DFT results

At the PBEsol level, GaAu₂RhSc₄ (No. 166) shows a bulk elastic modulus of 115 GPa.

According to r2SCAN, Ag2Au (P-3m1) has a bulk elastic modulus of 120 GPa.

According to PBEsol, ordered Cs₀.₇₅Rb₀.₂₅I (No. 229) has a bulk elastic modulus of 13 GPa.

At the SevenNet-l3i5 (machine-learned potential) level, CaPbSn2O6 (Fm-3m) shows a bulk elastic modulus of 145 GPa.

According to PET-OMAD-S (machine-learned potential), ZrAuIn (P-43m) has a bulk elastic modulus of 95 GPa.

At the PET-OMat-S (machine-learned potential) level, Co2Ag2Ru (I4mm) shows a bulk elastic modulus of 141 GPa.

According to SevenNet-l3i5 (machine-learned potential), ZrSc₂Mg (No. 123) (remark: doubtful: it relaxed to a cell whose proportions differ from the given one's by over 8%) has a bulk elastic modulus of 44 GPa.

According to HSE06, Al₄Cu₂Ru (No. 65) has a bulk elastic modulus of 138 GPa.

According to PBEsol, Ca3Ag3SbP2 (P-6) has a bulk elastic modulus of 70 GPa.

According to r2SCAN, ScB6As7 (R3) (on the lattice of AlB6As7) has a bulk elastic modulus of 131 GPa.

At the PBEsol level, ordered AlP₀.₂Sb₀.₈ (No. 82) (at 3 GPa) shows a bulk elastic modulus of 72 GPa.

At the r2SCAN level, Ga₄As₃N (No. 221) shows a bulk elastic modulus of 94 GPa.

At the HSE06 level, Li₃Ru₂Y (No. 191) shows a bulk elastic modulus of 69 GPa.

When KH (Fm-3m) is measured, the bulk modulus is 15.6 GPa (powder, high-pressure X-ray diffraction). According to WC, rock salt potassium hydride has a bulk elastic modulus of 15 GPa.

At the PET-OMat-S (machine-learned potential) level, ordered Hf₁.₅Zr₂.₅Zn (No. 38) shows a bulk elastic modulus of 93 GPa.

At the r2SCAN level, AlCr₄ (No. 87) shows a bulk elastic modulus of 235 GPa.